compound	symmetry	system	theory	remark	result	experiment
PbSrN₂	I4̄2d	-	DD-PBE0	-	calculated minimum vertical band gap 1.132 eV	-
Al₃In₃P₂As₄	P3m1	-	SCAN	-	calculated minimum vertical band gap 0.903 eV	-
InZnAgSe₃	Cm	-	GW (G0W0 from r2SCAN)	-	calculated minimum vertical band gap 0.863 eV	-
AlGa₂In₃P₆	C222	-	r2SCAN+D3(BJ)-ATM	-	calculated minimum vertical band gap 1.688 eV	-
Al5AsSb4	I-4	at 0.5 GPa	GW (G0W0 from HSE06)	-	calculated minimum vertical band gap 2.330 eV	-
Li2BaGeO4	I-42m	-	DD-r2SCANH	-	calculated minimum vertical band gap 7.367 eV	-
magnesium germanium diphosphide	I4̄2d	-	DFT (LDA)	-	calculated minimum vertical band gap 1.328 eV	MgGeP2 (sphalerite, F-43m): band gap = 2.0 eV
WZn₂MgN₄	I4̄2m	-	B1WC	-	calculated minimum vertical band gap 3.523 eV	-
indium(II) sulfide	R3̄m	-	HSE06+D3(BJ)	-	calculated minimum vertical band gap 1.651 eV	InS (β, orthorhombic): smallest direct gap = 2.58 eV
zinc-blende cadmium(II) telluride	-	-	DFT-HSE06	-	calculated minimum vertical band gap 1.519 eV	band gap = 1.4 eV (298 K, direct)
Cd₂AgCuBa₂S₅	Cm	(001) in-plane biaxial strain of +2.25%, no out-of-plane cell relaxation	GW (G0W0 from r2SCAN)	-	calculated minimum vertical band gap 1.704 eV	-
CdSiN2	I-4m2	-	HISS	doubtful	calculated minimum vertical band gap 2.309 eV	-
SnMg₂GeSe₆	R3	-	DFT-HSE06	-	calculated minimum vertical band gap 0.878 eV	-
Ta₂AlLaO₈	Imm2	-	DFT-HSE06	-	calculated minimum vertical band gap 4.794 eV; directionally averaged hole effective mass (harmonic mean) 1.172 m₀; G_VRH 51.51 GPa; VRH Young's modulus 139.4 GPa; Voigt-Reuss-Hill Poisson ratio ν_VRH 0.353; isotropic aggregate V_P 5.726 km s⁻¹	-
Ta₂LuLaO₈	C2	-	HSEsol	-	calculated minimum vertical band gap 5.732 eV	-
Sc2O3	Immm	on the lattice of Ti2O3	DFT-HSE06	-	calculated minimum vertical band gap 4.876 eV	unstrained Sc2O3 (Ia-3): band gap = 6.3 eV
lanthanum(III) oxide	R3̄c	-	DFT-PBEsol	-	calculated minimum vertical band gap 3.974 eV	La2O3 (C-form, Ia-3): optical gap = 5.6 eV (film, onset of strong absorption, UV absorption edge)
Ga₂CuAuO₄	P6̄m2	at p = 16 GPa	DFT-HSE06	-	calculated minimum vertical band gap 2.520 eV	-
half-Heusler TiPtGe	F-43m	-	HSE12s	-	calculated minimum vertical band gap 2.582 eV	-
Al₄CdAs₄Se	R3m	in the CdAl₄As₄S lattice	SCAN	-	calculated minimum vertical band gap 2.174 eV	-
3C-aluminium nitride	-	-	DD-RSH-CAM	-	calculated minimum vertical band gap 6.294 eV	AlN (F-43m): smallest direct gap = 5.93 eV (film, spectroscopic ellipsometry)
Mg3ZnGe2O8	R-3m	-	DD-r2SCANH+SOC	-	calculated minimum vertical band gap 6.062 eV	-
NaSbSe₂	R3̄m	(112̄0) in-plane biaxial strain of +1.5%, no out-of-plane cell relaxation	DFT-HSE06	-	calculated minimum vertical band gap 1.489 eV; E_strained − E_unstrained 3.213 meV atom⁻¹; mean in-plane normal stress in the tension-positive convention 1.283 GPa	unstrained NaSbSe2 (Fm-3m): band gap = 1.3 eV (298 K, approximate)
Sn₅S₂Se₂Te	R3m	in the Pb₅S₂Se₂Te lattice	DFT-r2SCAN	-	calculated minimum vertical band gap 0.411 eV	-